1. cadmium germanium nitride in No. 156, (0001) in-plane biaxial strain of +2%: PET-OMat-S (machine-learned potential) ΔE vs. the undeformed cell 6.445 meV atom⁻¹, mean biaxial stress (tension positive) 3.728 GPa
2. STe$_{2}$Zn$_{3}$ in No. 8, (010) in-plane biaxial strain of +3%: GGA-PBE maximum distance from Te to its first-shell neighbors 2.760 angstrom, strain perpendicular to the (010) plane -1.801 %
3. OPtSeZn in No. 160: optB86b-vdW density of states N(E) averaged over approximately E$_{F}$ ± 0.2 eV 0.426 states/eV per atom, Fermi velocity averaged over the Fermi surface 5.348 10⁵ m/s
4. GaAlAs2 in P3m1, +1% biaxial strain in the (0001) plane: SevenNet-0+D3(BJ) (machine-learned potential) average volume per atom 23 A^3/atom
5. Bi$_{3}$In$_{4}$Sb in No. 38, uniaxial [010] strain of +0.8%: GGA-PBEsol average volume per atom 29 A^3/atom
6. FeNi in No. 166: LDA density of states N(E) averaged over approximately E$_{F}$ ± 0.4 eV 1.296 states/eV per atom, spin polarisation in the vicinity of the Fermi level -19.16 %, maximum atom-resolved spin moment 2.179 μB [observed: FeNi (alloy, Fm-3m): ordered moment = 2.6 μB (for Fe, neutron diffuse scattering)]
7. lead metavanadate in No. 12, (001) in-plane biaxial strain of +0.5%: rev-vdW-DF2 a 15.78 angstrom, lattice parameter b 3.688 angstrom, c-axis length 9.448 angstrom, mass per unit volume 5.211 g/cm^3, average nearest-neighbor distance ⟨d$_{NN}$⟩ 1.806 angstrom, min. V–1NN distance 1.646 angstrom [observed: unstrained PbV2O6 (Pnma): density = 5.88 g/cm³]
8. BiFe$_{2}$O$_{6}$Sc in No. 146, moments aligned ferromagnetically: vdW-DF-cx ΔE$_{f}$ -1.9 eV/atom
9. LaOS in No. 64, (001) in-plane biaxial strain of -2.25%: PET-OMAD-S (machine-learned potential) ΔE vs. the undeformed cell 7.165 meV atom⁻¹, mean biaxial stress (tension positive) -2.362 GPa
10. CGeSi$_{2}$ in No. 160, uniaxial [0001] strain of +1.5%: PET-OMat-S (machine-learned potential) ΔE vs. the undeformed cell 1.739 meV atom⁻¹, σ (uniaxial, tension positive) 2.417 GPa
11. cubic lanthanum aluminum oxide, uniaxial [110] strain of +1.5%: WC (remark: doubtful) hole effective mass (harmonic mean over directions) 0.904 m_e
12. In$_{4}$S$_{3}$Te, ultrathin sheet, ε$_{biax}$ = +1% in plane: MACE-MPA-0 (machine-learned potential) ΔE vs. the undeformed cell 1.013 meV atom⁻¹, average in-plane stress (tensile positive) 0.287 N/m
13. B2 AuZn in Pm-3m: r²SCAN average volume per atom 16 A^3/atom [observed: volume = 15.48 Å³/atom (diffraction)]
14. thallous iodide, ultrathin sheet: HSEsol calculated electronic band gap 3.2 eV
15. Ca2BiTaO6 in I4/m: HSE06@PBE calculated electronic band gap 3.7 eV
16. titania in No. 227: GGA-PBEsol calculated electronic band gap 1.8 eV [observed: TiO2 (phase not stated): band gap = 3.2 eV]
17. HfZr2TiSi4 in Pm: vdW-DF2 ΔE$_{f}$ -0.6 eV/atom
18. Mo$_{2}$N$_{7}$W$_{5}$ in No. 187, +1.5% shear deformation between [0001] and [11$\bar{2}$0]: SevenNet-0 (machine-learned potential) ΔE vs. the undeformed cell 0.173 meV atom⁻¹, shear component of the stress tensor 0.425 GPa
19. Ga3AlP3As in Cm, +3% biaxial strain in the (010) plane: HSE06@PBE calculated electronic band gap 1.8 eV
20. Mn$_{3}$Sn$_{2}$V$_{3}$ in No. 187: SCAN (remark: doubtful: it includes the strain energy of another functional's geometry) ΔE$_{f}$ 0.0 eV/atom
21. CdO$_{4}$Sn$_{3}$ in No. 25, pressure: 6 GPa: PBE+D3 (remark: doubtful) density of states N(E) averaged over approximately E$_{F}$ ± 0.2 eV 0.128 states/eV per atom
22. tungsten in No. 229: GGA-PBE mass per unit volume 18.92 g/cm^3, average nearest-neighbor distance ⟨d$_{NN}$⟩ 2.757 angstrom, a 3.184 angstrom, avg. NN distance at the W site (8 neighbors) 2.757 angstrom [observed: density = 19.25 g/cm³ (bcc, 293 K, X-ray diffraction), a = 3.165 Å (bcc, 298 K)]
23. GaMgO$_{4}$Sc in No. 160: r²SCAN (remark: doubtful) hole effective mass (harmonic mean over directions) 1.452 m_e
24. BaCaSn2O6 in P4mm: rigid-ion Morse (force field) lowest optical-branch frequency at the BZ center (negative for an imaginary mode) 15.80 cm⁻¹
25. calcium orthostannate in No. 55, +1.2% shear deformation between [100] and [010]: GGA-PBEsol average nearest-neighbor distance ⟨d$_{NN}$⟩ 2.157 angstrom, min. Ca–1NN distance 2.335 angstrom, maximum distance from Ca to its first-shell neighbors 2.776 angstrom
26. MnNi2Co in P3m1: MEAM (force field) C$_{44}$ 62.96 GPa, ν$_{VRH}$ 0.319, longitudinal acoustic velocity (polycrystalline average) 5.757 km s⁻¹, speed of sound (shear waves, polycrystal) 2.967 km s⁻¹, θ$_{D}$^el 441.0 K
27. Ru3Pt in Pmm2: LDA density of states N(E) averaged over approximately E$_{F}$ ± 0.2 eV 1.085 states/eV per atom, Fermi velocity averaged over the Fermi surface 3.873 10⁵ m/s
28. Cu$_{3}$Ru$_{5}$ in No. 229, pressure: 6 GPa: GGA-PBEsol average volume per atom 13 A^3/atom
29. NiRhRu$_{2}$ in No. 156: r²SCAN (remark: doubtful: it includes the strain energy of another functional's geometry) ΔE$_{f}$ 0.1 eV/atom
30. cesium peroxide in No. 71, pressure: 4 GPa: HSE06@PBE calculated smallest direct gap 3.613 eV
31. O$_{4}$SrV$_{2}$ in No. 36: PBE+U a 8.255 angstrom, lattice parameter b 19.43 angstrom, c-axis length 5.405 angstrom
32. AsCaISr in No. 25, (001) in-plane biaxial strain of +0.5%: optB88-vdW hole effective mass (harmonic mean over directions) 0.850 m_e